DFT results

pyrargyrite Ag3SbS3 (R3c)
functional: LDA
unit-cell edge length a: 10.44 Å
c-axis length: 9.091 Å
measured: a = 11.04, c = 8.72 Å (diffraction)

monoclinic Al2GaInN4 (Cm)
functional: LDA
calculated max. energy gap near EF: 1.776 eV
calculated energy gap between occupied and unoccupied states: 1.776 eV

monoclinic Al2Ga2SiO8 (C2/m), neutral V_O defect (next to 1 Al and 2 Si), 39 atoms/cell
functional: PBEsol
average outward relaxation of the first-neighbor shell around the defect: -0.057 Å
maximum host-atom displacement: 0.285 Å

rhombohedral LiSbO3 (R-3)
functional: PBEsol
V/N: 11.4 Å³/atom
measured: LiSbO3 (Pnna): volume = 10.78 Å³/atom (diffraction)

orthorhombic PtSnMn2Cu4S8 (Amm2)
functional: PBEsol
magnetization M: 0.40 μ_B/atom

orthorhombic ZnHgMg2O4 (Amm2)
functional: r²SCAN
unit-cell edge length a: 3.308 Å
lattice constant b: 7.863 Å
c-axis length: 8.429 Å
crystal density: 5.734 g cm⁻³
⟨dNN⟩: 1.990 Å
shortest interatomic contact: 1.939 Å

cubic InCdNiLi (F-43m), (1 1 0) facet, thickness t = 6.8 Å
functional: PET-OMat-S (machine-learned potential)
surface energy: 0.84 J m⁻²

orthorhombic SnRh2 (Pnma), In_Sn defect, x_In = 12.5%
functional: PBEsol
unit-cell edge length a: 5.509 Å
lattice constant b: 4.186 Å
c-axis length: 8.047 Å
⟨dNN⟩ (dopant site, 10-fold coordination): 2.751 Å
volumetric strain based on volume per atom: -0.147 %

columbite-type SnO2, (0 0 1) facet, thickness t = 10.5 Å
functional: PBEsol
CBM depth below vacuum: 6.74 eV
measured: SnO2 (P42/mnm): electron affinity = 4.5 eV

cubic RuGe (Pm-3m), (1 1 0) facet, thickness t = 8.5 Å
functional: rev-vdW-DF2
remark: doubtful: it includes the strain energy of another functional's geometry
surface energy: 1.40 J m⁻²

Ta3NbSe8, sheet
functional: rSCAN
remark: doubtful: it includes the strain energy of another functional's geometry
mixing energy relative to isostructural TaSe2 and NbSe2 sheets: -3.698 meV per atom

orthorhombic VMnO4 (Cmmm), (1 0 0) facet, thickness t = 6.3 Å
functional: PBEsol
surface energy: 0.64 J m⁻²

monoclinic Al3YN4 (Cm)
functional: PBEsol
V/N: 12.2 Å³/atom

monoclinic SbNbSe4 (P2/m), two-dimensional (2D) nanosheet, 1L
functional: PBE
remark: doubtful: it includes the strain energy of another functional's geometry
heat of formation: -0.49 eV atom⁻¹

orthorhombic Zr4Sr2CaBaO12 (Imm2)
functional: HSE06
calculated E_gap: 5.08 eV

orthorhombic HfTi2CN2 (Imm2)
functional: PBEsol
V/N: 10.3 Å³/atom